DFT results

DFT (r2SCAN) run on BaIrZn2In (P4/mmm) finished: 450 nm reflectance = 47 %, 550 nm reflectance = 41 %, 633 nm reflectance = 38 %, 650 nm reflectance = 37 %
hybrid DFT (HSE06) run on K2ZnS2 (Ibam) finished: computed bandgap energy = 3.91 eV [measured: band gap 3.9 eV (powder, diffuse reflectance)]